{"compound": "ordered Sn0.5Si0.5O2", "space_group": "Cmmm", "method": "MACE-MPA-0+D3(BJ) (machine-learned potential)", "E_form [eV atom⁻¹]": -2.3}
{"compound": "hausmannite (manganese(II,III) oxide)", "method": "PBE", "maximum site-projected spin moment [μ_B]": 4.475, "experimental value": "ordered moment 4.65 μB (for Mn, the largest, on the Mn²⁺ site, at 4.2 K, by neutron diffraction)"}
{"compound": "ordered NbAs0.5P0.5", "space_group": "Pc", "method": "PBEsol", "cell length a [Å]": 4.785, "unit-cell parameter b [Å]": 4.783, "c-axis length [Å]": 6.194}
{"compound": "zincblende gallium nitride", "space_group": "F-43m", "system": "neutral H interstitial defect, calculated in a cell of 32 atoms", "method": "AM05", "computed largest energy gap near the Fermi level [eV]": 1.854, "computed occupied-unoccupied gap [eV]": 0.000, "experimental value": "undoped GaN (zincblende, F-43m): band gap 3.24 eV (300 K, direct)"}
{"compound": "(110) zincblende zinc oxide surface", "system": "6.4 Å thick film", "method": "Tersoff (force field)", "surface formation energy [J/m²]": 0.6}
{"compound": "LaYAl2O6", "space_group": "R32", "system": "substitutional Cd on the Al site, substitution level 1/8", "method": "LDA", "substitution energy E_sub [eV]": 8.6}
{"compound": "(11-20) Al2NP surface", "space_group": "R3m", "system": "6.9 Å thick film", "method": "PET-OMat-S (machine-learned potential)", "surface formation energy [J/m²]": 0.5}
{"compound": "In2Ga2AlP5", "space_group": "Cm", "system": "(010) surface, 4.0 Å film", "method": "r2SCAN", "nearest-neighbor distance averaged over all atoms [Å]": 2.328, "geometric slab thickness excluding atomic radii [Å]": 2.832, "minimum atomic pair distance r_min [Å]": 2.276}
{"compound": "Hf3ZrSe4Te4", "space_group": "Cm", "method": "rSCAN", "remark": "doubtful: it includes the strain energy of another functional's geometry", "E_form [eV atom⁻¹]": -1.2}
{"compound": "(100) ordered Ta0.5Nb0.5N surface", "space_group": "Imm2", "system": "4.4 Å thick film", "method": "r2SCAN", "mean density of states in a window of roughly ±0.2 eV centred on EF [states/eV per atom]": 0.748}
{"compound": "Mo5B2Si", "space_group": "Fmmm", "method": "PBEsol", "cell length a [Å]": 8.478, "unit-cell parameter b [Å]": 8.486, "c-axis length [Å]": 11.02}
{"compound": "Si4CGe3", "space_group": "Pm", "system": "neutral C vacancy (site 1 of 2), calculated in a cell of 32 atoms", "method": "AM05", "computed occupied-unoccupied gap [eV]": 0.000}
{"compound": "MgV2O6", "space_group": "C2/m", "method": "PBEsol", "cell length a [Å]": 9.877, "unit-cell parameter b [Å]": 3.463, "c-axis length [Å]": 6.998, "calculated density [g cm⁻³]": 3.114, "nearest-neighbor distance averaged over all atoms [Å]": 1.736, "angle between the a and c axes of the conventional cell [deg]": 98.14, "experimental value": "a = 9.279, b = 3.502, c = 6.731 Å (powder, X-ray diffraction, on the paper's own axes)"}
{"compound": "(11-20) ordered In0.4Ga0.4Al0.2As surface", "space_group": "R3m", "system": "4.2 Å thick film", "method": "PBE", "nearest-neighbor distance averaged over all atoms [Å]": 2.489, "geometric slab thickness excluding atomic radii [Å]": 2.922, "minimum atomic pair distance r_min [Å]": 2.418}
{"compound": "VRuCoNiSi8", "space_group": "Cm", "method": "MACE-MPA-0 (machine-learned potential)", "E_form [eV atom⁻¹]": -0.3}
{"compound": "huntite-type YFe3B4O12", "space_group": "R32", "system": "substitutional N on the O site (site 3 of 3), 8.33% N doping", "method": "PBE", "remark": "not the ground state", "computed occupied-unoccupied gap [eV]": 0.000}
{"compound": "CdZnS2", "space_group": "R3m", "system": "(11-20) surface, 8.0 Å film", "method": "GLLB-SC", "computed band gap Eg [eV]": 3.5}
{"compound": "TaRu3", "space_group": "Pm-3m", "system": "neutral Ru vacancy, calculated in a cell of 32 atoms", "method": "rSCAN", "mean density of states in a window of roughly ±0.4 eV centred on EF [states/eV per atom]": 1.048}
{"compound": "In5GaAs2P4", "space_group": "P1", "method": "WC", "remark": "doubtful: it includes the strain energy of another functional's geometry", "E_form [eV atom⁻¹]": -0.2}
{"compound": "(11-20) AlGaMgO4 surface", "space_group": "R3m", "system": "7.9 Å thick film", "method": "SCAN", "electron affinity χ [eV]": 3.2}
{"compound": "HfMoAs4", "space_group": "Cm", "method": "PBEsol", "cell length a [Å]": 9.327, "unit-cell parameter b [Å]": 3.354, "c-axis length [Å]": 7.838, "calculated density [g cm⁻³]": 8.894, "nearest-neighbor distance averaged over all atoms [Å]": 2.593, "angle between the a and c axes of the conventional cell [deg]": 119.0}
{"compound": "ZrSeTe", "space_group": "P3m1", "method": "PBE", "mean density of states in a window of roughly ±0.2 eV centred on EF [states/eV per atom]": 0.263}
{"compound": "(110) ordered Mg0.6Zn0.4O surface", "space_group": "I4/mmm", "system": "8.5 Å thick film", "method": "PBE", "remark": "doubtful: it includes the strain energy of another functional's geometry", "surface formation energy [J/m²]": 0.7}
{"compound": "Na2HF", "space_group": "P4/mmm", "method": "PBEsol+D3(BJ)", "remark": "doubtful: it includes the strain energy of another functional's geometry", "E_form [eV atom⁻¹]": -1.5}